[HSE] GeSi₅N₈ (I4̄), neutral point defect V(N) (next to 1 Ge and 2 Si), 28 atoms/cell: computed widest gap near the Fermi level = 1.640 eV, computed gap between filled and empty levels = 1.170 eV, net spin moment of the cell = 1 μB, largest spin moment on one atom = 0.072 μB
[PBEsol0] stannite Cu₂HgSiTe₄: computed widest gap near the Fermi level = 1.369 eV, computed gap between filled and empty levels = 1.369 eV
[HSE] Al₃P₂As (C222): computed widest gap near the Fermi level = 2.037 eV, computed gap between filled and empty levels = 2.037 eV
[DFT-LDA] Mo₃S₄Te₂, ultrathin sheet: computed widest gap near the Fermi level = 1.385 eV, computed gap between filled and empty levels = 1.385 eV
[PBEsol+D3(BJ)] Zn6S2Se3Te (P3m1): computed widest gap near the Fermi level = 0.250 eV, computed gap between filled and empty levels = 0.250 eV
[HSE06@PBE] Y₂TaNbO₈ (C2), point defect F(O) (site 4 of 4), 1/16 substitution: computed widest gap near the Fermi level = 4.168 eV, computed gap between filled and empty levels = 1.211 eV, net spin moment of the cell = 1 μB, largest spin moment on one atom = 0.489 μB
[r²SCAN] Cd2MgZnS3Te (Pm), neutral Cd vacancy (next to 3 S and 1 Te), 32-atom cell (remark: doubtful: the moment doesn't fit the electron count, so bands are partly filled on this k-mesh): computed widest gap near the Fermi level = 1.753 eV, computed gap between filled and empty levels = 0.000 eV
[r²SCAN] BN (I4̄m2), biaxially strained by -2% in the (001) plane: computed widest gap near the Fermi level = 4.760 eV, computed gap between filled and empty levels = 4.760 eV [experimental value: unstrained BN (hexagonal, P63/mmc): band gap = 6.4 eV (approximate)]
[GGA-PBE] TiSiO₄ (C2), point defect N(O) (site 1 of 2), biaxial ε∥ = +0.5% in (110) ({100} in cubic indices), 4.17% N: computed widest gap near the Fermi level = 2.586 eV, computed gap between filled and empty levels = 0.522 eV
[GGA-PBEsol] MoPO₅ (P4/n): computed widest gap near the Fermi level = 2.190 eV, computed gap between filled and empty levels = 0.557 eV
[r2SCAN+D3(BJ)] CdZnTe2 (P3m1), As substituting for Te (next to 1 Cd and 3 Zn), 25% As: computed widest gap near the Fermi level = 0.988 eV, computed gap between filled and empty levels = 0.000 eV
[WC] ZnAl2Se4 (I-4): computed widest gap near the Fermi level = 2.006 eV, computed gap between filled and empty levels = 2.006 eV [experimental value: band gap = 3.52 eV (at 13 K, by optical spectroscopy, on a single crystal)]
[GGA-PBEsol] Si (I-43m), P substituting for Si (site 2 of 4), 4.35% P: computed widest gap near the Fermi level = 1.078 eV, computed gap between filled and empty levels = 0.000 eV [experimental value: undoped Si (α): band gap = 1.1 eV]
[GGA-PBEsol] Li2TaNbO6 (R3), neutral O vacancy (site 1 of 2), 40-atom cell: computed widest gap near the Fermi level = 3.045 eV, computed gap between filled and empty levels = 0.384 eV
[PBE0@PBE] Sn₃SSe₅ (P3m1), neutral point defect V(Se) (site 5 of 5), 36 atoms/cell: computed widest gap near the Fermi level = 1.267 eV, computed gap between filled and empty levels = 1.267 eV [experimental value: undoped Sn3SSe5 (alloy, P-3m1): optical gap = 1.41 eV (300 K, piezoreflectance)]
[GGA-PBEsol] Ba₂ZrSnO₆ (P4/mmm), point defect N(O) (next to 2 Zr), 1/24 substitution: computed widest gap near the Fermi level = 1.161 eV, computed gap between filled and empty levels = 0.181 eV [experimental value: undoped BaZr0.5Sn0.5O3 (alloy, Pm-3m): band gap = 4.2 eV (UV-vis diffuse reflectance at room temperature)]
[HSE06@PBE] SnGeO₂ (P4/nmm), neutral point defect V(O) (next to 4 Sn), 32 atoms/cell (remark: doubtful): computed widest gap near the Fermi level = 0.596 eV
[PBEsol0] ZrTi₃O₈ (C222), point defect S(O) (site 2 of 3), 1/24 substitution: computed widest gap near the Fermi level = 3.950 eV, computed gap between filled and empty levels = 3.950 eV
[HSE06+D3(BJ)] Na3BiO4 (P2/c), neutral Bi vacancy, 32-atom cell (remark: doubtful): computed widest gap near the Fermi level = 0.776 eV [experimental value: undoped Na3BiO4 (monoclinic, P2/c): band gap = 2.61 eV (powder)]
[PBE0@PBE] W₃MoSe₈ (Pmm2), neutral point defect V(Se) (site 4 of 4), 24 atoms/cell: computed widest gap near the Fermi level = 1.776 eV, computed gap between filled and empty levels = 1.776 eV
[GGA-PBEsol] Ni2SiO4 (Fd-3m), Al substituting for Si, 1 in 4: computed widest gap near the Fermi level = 0.547 eV, computed gap between filled and empty levels = 0.000 eV
[r²SCAN] Mg₂BeZn₂S₅ (R3m), point defect Cl(S) (next to 1 Be and 3 Zn), 1/20 substitution: computed widest gap near the Fermi level = 3.163 eV, computed gap between filled and empty levels = 0.000 eV
[HSE06@PBE] TaNbO5 (Pm): computed widest gap near the Fermi level = 3.650 eV, computed gap between filled and empty levels = 3.650 eV
[HSEsol] TiP₂S₆ (Fdd2): computed widest gap near the Fermi level = 2.356 eV, computed gap between filled and empty levels = 2.356 eV